Computed values

| formula | space group | system | expt. | method | remark | result |
|---|---|---|---|---|---|---|
| ordered W$_{0.5}$Mo$_{0.5}$SSe | P3m1 | +1% biaxial strain in the (0001) plane, other dimensions held | W0.5Mo0.5SSe (alloy, P63/mmc): optical gap 1.74 eV (nanostructure, UV-Vis absorbance) | optB88-vdW | doubtful: the k-points may have missed a band edge, or a crossing of bands | calculated band gap 0.7 eV |
| ZnSiP$_2$ | Pmm2 | - | - | PET-MAD-S 1.6 (machine-learned potential) | - | volume 19 Å³ per atom |
| BaSrBiCl | P4/mmm | - | - | PBEsol | without LO-TO splitting | highest zone-center phonon 126 cm⁻¹ |
| CsLiO | Cmcm | - | - | PBEsol | - | lowest optical phonon at the zone centre (negative if imaginary) 55.42 cm⁻¹; mean electronic relative permittivity 3.078 |